Cs3RhF6 in Fm-3m by PET-MAD-S 1.6 (machine-learned potential) -> volume per atom 21.4 Å3/atom
orthorhombic Lu3ZrAs4 in Cmmm by HSE06 -> DOS within ~0.2 eV of E_F 0.206 states/eV per atom
beta-zirconium monosilicide in Cmcm, +0.75% axial strain in the [100] direction by PET-OMAD-S (machine-learned potential) -> volume per atom 17.3 Å3/atom [experiment: unstrained ZrSi (Cmcm): volume 17.49 Å³/atom (diffraction)]
triclinic Li2ScGaSe2Te2 in P1 by HSE06 -> computed min. direct gap 2.073 eV